Simulation summary

| Crystal | Symmetry | System | Theory | Remark | Result | expt. |
|---|---|---|---|---|---|---|
| rock-salt silver(I) chloride | Fm$\bar{3}$m, no. 225 | - | PBE | - | bulk elastic modulus 42 GPa | bulk modulus 43.41 GPa (rock salt, 295 K, adiabatic, from single-crystal elastic constants, ultrasonic pulse) |
| AlBAs2 | Cm | - | PBEsol | - | atomic volume 18.8 A^3/atom | - |
| Cs$_{6}$OCl$_{4}$ | R$\bar{3}$c, no. 167 | -1.6% uniaxial strain parallel to [11$\bar{2}$0] | PBEsol | - | lattice parameter a 13.12 Å; unit-cell edge length c 16.57 Å; ρ 3.891 g/cm³; mean nearest-neighbour distance 3.042 Å; min. O–1NN distance 2.804 Å; distance from O to its farthest first-shell neighbor 2.819 Å | unstrained Cs6OCl4 (R-3c): a = 13.247, c = 16.58 Å (diffraction) |
| ordered LiBr$_{0.75}$Cl$_{0.25}$ | Pm$\bar{3}$m, no. 221 | - | MS2 | doubtful: it includes the strain energy of another functional's geometry | ΔE$_{f}$ -1.73 eV atom⁻¹ | - |
| KTlAl2Cl8 | Cmmm | - | RPBE | - | atomic volume 28.8 A^3/atom | - |
| ordered In$_{0.75}$Ga$_{0.25}$N | Cm, no. 8 | (100) in-plane biaxial strain of -1.2% | PBEsol | - | atomic volume 14.2 A^3/atom | - |
| ZrS2 | - | sheet, +2.4% uniaxial strain in its plane, at right angles to a shortest lattice vector | PBEsol | - | total energy per atom referenced to zero strain 4.923 meV atom⁻¹; in-plane uniaxial stress (+ tensile, − compressive) 1.751 N/m | - |
| Sr$_{2}$TiGeO$_{6}$ | Fm$\bar{3}$m, no. 225 | - | r2SCAN | doubtful | m$_{e}$* 1.64 m_e | - |
| NaZnCO$_{3}$F | P$\bar{6}$m2, no. 187 | - | PBE | doubtful | hole eff. mass (directional harmonic avg.) 2.442 m_e | - |
| ZrPtSi$_{2}$ | Pmma, no. 51 | same cell size and shape as TiPtSi$_{2}$ | revPBE | - | N(E) within ~0.2 eV of E$_{F}$ 0.535 states/eV per atom | - |
| Ir2GaAs | P-6m2 | - | PET-OMAD-S (machine-learned potential) | - | atomic volume 16.1 A^3/atom | - |
| MoSSe | P$\bar{6}$m2, no. 187 | +1% uniaxial strain parallel to [0001] | SevenNet-l3i5+D3(BJ) (machine-learned potential) | - | lowest optical phonon frequency at Γ (imaginary shown as negative) 14.90 1/cm | - |
| SnSiO4 | Cmmm | -3% biaxial strain in the (001) plane, other dimensions held | PBEsol | without LO-TO splitting | ω$_{max}$(Γ) 915 1/cm | - |
| rock-salt lithium iodide | - | - | PET-MAD-S 1.6 (machine-learned potential) | - | bulk elastic modulus 21 GPa | bulk modulus 17.27 GPa (rocksalt, 298 K, isothermal, from compiled elastic constants) |
| CrAl$_{5}$ | P6$_{3}$22, no. 182 | - | MACE-MPA-0 (machine-learned potential) | without LO-TO splitting | ω$_{max}$(Γ) 301 1/cm | - |
| In$_{5}$AlP$_{6}$ | P$\bar{4}$m2, no. 115 | - | PBE | doubtful: it includes the strain energy of another functional's geometry | ΔE$_{f}$ -0.30 eV atom⁻¹ | - |
| Ca$_{4}$Bi$_{2}$O | I4/mmm, no. 139 | - | PBE+D3+SOC | - | calculated E$_{g}$ 0.38 eV | - |
| ordered Al$_{0.25}$Ga$_{0.75}$N | P$\bar{4}$3m, no. 215 | - | WC | - | calculated direct band gap 2.263 eV | Al0.25Ga0.75N (alloy, P63mc): band gap 3.95 eV (film, 106 nm, 300 K, spectroscopic ellipsometry) |
| Li$_{2}$PdO$_{2}$ | Immm, no. 71 | (100) in-plane biaxial strain of +2% | RPBE | without LO-TO splitting | ω$_{max}$(Γ) 536 1/cm | - |
| ordered Sc$_{0.5}$In$_{0.5}$N | P4/mmm, no. 123 | - | PBE+D3(BJ)-ATM | doubtful | hole eff. mass (directional harmonic avg.) 0.529 m_e | - |
| Hf3ZrO8 | I-42m | -2% uniaxial strain along [001] | PBEsol | doubtful | hole eff. mass (directional harmonic avg.) 1.931 m_e | - |
| PdGa$_{2}$Si$_{2}$ | P$\bar{3}$m1, no. 164 | - | LDA | - | atomic volume 16.8 A^3/atom | - |
| FeCo2Ni | P4/mmm | +1% uniaxial strain along [100] | MEAM (force field) | - | total energy per atom referenced to zero strain 0.612 meV atom⁻¹; stress along the uniaxial loading direction (positive for tension) 1.751 GPa | - |
| Ga$_{2}$Al$_{2}$B$_{3}$As$_{7}$ | I$\bar{4}$m2, no. 119 | - | PBEsol | - | bulk elastic modulus 92 GPa | - |